SnTeS4 (P2/m), sheet, 4 layers
functional: PET-OMat-S+D3(BJ) (machine-learned potential)
energy of cleavage: 0.33 J/m2

KAgSiF₆ (#149), magnesium at the silver position, 1 of 6 replaced
functional: r2SCAN+D3(BJ)
total magnetization of the cell: 1 Bohr magnetons

Al3P2Sb (P-4m2), neutral Sb-on-Al antisite (site 4 of 4), 48-atom cell
functional: PBEsol
calculated gap between the highest occupied and lowest unoccupied levels: 0.000 eV

Mg₂GeO₄ (#62)
functional: PBEsol
volume: 10.9 Å3/atom
lab value: Mg2GeO4 (Fd-3m): volume 10.01 Å³/atom (diffraction)

Fe₇Co(112̄0) surface (#187), 4.9 Å thick film
functional: LDA
remark: doubtful: it includes the strain energy of another functional's geometry
surface energy γ: 4.96 J/m2

CoPt2Ni4 (R3m), (11-20) surface, 6.5 Å film
functional: SevenNet-l3i5 (machine-learned potential)
surface energy γ: 2.07 J/m2

WAl₄ (#1), copper at the aluminum position (site 5 of 7), 1 of 24 replaced
functional: r2SCAN
average DOS within approximately ±0.4 eV of the Fermi level: 0.308 states/eV per atom

Ni2Mo3O8 (P63mc), H substituting for O (next to 2 Mo and 2 Ni), 1 in 16
functional: HSE03
remark: doubtful
total magnetization of the cell: 7 Bohr magnetons

Ti₃Ta₃C₄Si₂ (#164), neutral carbon vacancy (site 2 of 2), 48-site supercell, all Δμ = 0 relative to the elemental phases
functional: MACE-MPA-0 (machine-learned potential)
energy of formation: 2.22 eV

pyroxene-type BiGaO₃
functional: HSE06
volume: 14.0 Å3/atom

Sc4O (C2/c), Mo substituting for Sc (14-fold site), 1 in 24
functional: HSE06
average DOS within approximately ±0.4 eV of the Fermi level: 0.497 states/eV per atom
spin polarisation near the Fermi level: -29.00 %
total magnetization of the cell: 12.1 Bohr magnetons
largest single-site spin moment (m_max): 0.677 Bohr magnetons

Ba₂HfS₄ (#11)
functional: r2SCAN
calculated max. energy gap near E_F: 2.942 eV
calculated gap between the highest occupied and lowest unoccupied levels: 2.942 eV

VMoFe₂(110) surface (#123), 7.7 Å thick film
functional: PBEsol
average DOS within approximately ±0.2 eV of the Fermi level: 1.121 states/eV per atom

Sn5Ge10Si (P3m1), neutral Li interstitial, 48-atom cell
functional: PBEsol
maximum host-atom displacement: 0.600 Å

6R-TaSe₂ (#160), phosphorus at the selenium position (site 4 of 4), 6.25% P doping
functional: rev-vdW-DF2
remark: doubtful: the cells may differ in a second way, such as a distortion that only some of them made, so their differences needn't come from the stated change
average DOS within approximately ±0.4 eV of the Fermi level: 0.532 states/eV per atom

Ru₂CuO₆ (#136), neutral copper vacancy, 36-site supercell, all Δμ = 0 relative to the elemental phases
functional: r2SCAN+D3(BJ)
energy of formation: 2.44 eV

MnCo₄(110) surface (#87), 7.7 Å thick film
functional: PBEsol
average DOS within approximately ±0.2 eV of the Fermi level: 1.555 states/eV per atom
spin polarisation near the Fermi level: -19.19 %
largest single-site spin moment (m_max): 2.395 Bohr magnetons

Hf₂TiC₂(001) surface (#12), 11.7 Å thick film
functional: r2SCAN
surface energy γ: 2.17 J/m2

HfNb₇Al₂C₆ (#156)
functional: rSCAN
average DOS within approximately ±0.4 eV of the Fermi level: 0.241 states/eV per atom

LiH₃Se₂O₆ (#1)
functional: optB88-vdW
calculated max. energy gap near E_F: 4.483 eV
calculated gap between the highest occupied and lowest unoccupied levels: 4.483 eV
lab value: LiH3Se2O6 (Pc): optical gap 4.9 eV (single crystal, 293 K, optical absorption edge)

SrMgRh₂Ge₂ (#99), neutral rhodium vacancy, 24-site supercell, all Δμ = 0 relative to the elemental phases
functional: SevenNet-0 (machine-learned potential)
energy of formation: 1.80 eV

Zr₂S(112̄0) surface (#164), 3.5 Å thick film
functional: r2SCAN+SOC
calculated band gap E_g: 0.00 eV

Cd₄Zn₃S₇ (#44), selenium at the sulfur position (site 1 of 7), 7.14% Se doping
functional: DD-RSH-CAM
calculated max. energy gap near E_F: 2.677 eV
calculated gap between the highest occupied and lowest unoccupied levels: 2.677 eV

Fe₆Al₂B (#189)
functional: MACE-MPA-0 (machine-learned potential)
Voigt–Reuss–Hill shear modulus: 65.41 GPa
polycrystalline Young's modulus (Hill): 172.3 GPa
elastic stiffness c11: 219.8 GPa
elastic stiffness c12: 121.0 GPa
elastic stiffness c13: 124.2 GPa
elastic stiffness c33: 233.7 GPa

Hg₇STe₆ (#119), antimony at the mercury position (site 4 of 4), 1 of 14 replaced
functional: r2SCAN
unit-cell parameter a: 4.610 Å
unit-cell parameter c: 45.91 Å
average distance from the impurity site to the 4 nearest atoms: 3.006 Å
relative change in volume per atom: 2.379 %

SrNiCu₂Ga₄(101̄0) surface (#166), 4.7 Å thick film
functional: HSE03
work function Φ: 3.68 eV

Fe3Co2PtNi6 (Pmm2), neutral Fe-on-Pt antisite, 48-atom cell, from the pure elements
functional: r2SCAN+rVV10
remark: doubtful: it includes the strain energy of another functional's geometry
energy of formation: 0.72 eV

Ti₆Rh₇Al₁₆ (#225), niobium at the titanium position, 1 of 6 replaced
functional: rSCAN
average DOS within approximately ±0.4 eV of the Fermi level: 0.431 states/eV per atom

Ir₁₂CoNi₂ (#87)
functional: PET-OMat-S (machine-learned potential)
bulk modulus B_0: 299 GPa

Ba₂Mg₄SbAsBi₂ (#8)
functional: LDA
remark: doubtful
electron effective mass m*: 0.07 m0

Gd₂Pd₄Si₃Ge (#38)
functional: PBEsol
magnetic moment per atom: 1.41 μ_B/atom

In₄HgSe₃(010) surface (#31), 8.0 Å thick film
functional: HSE06
remark: doubtful: it includes the strain energy of another functional's geometry
surface energy γ: 0.21 J/m2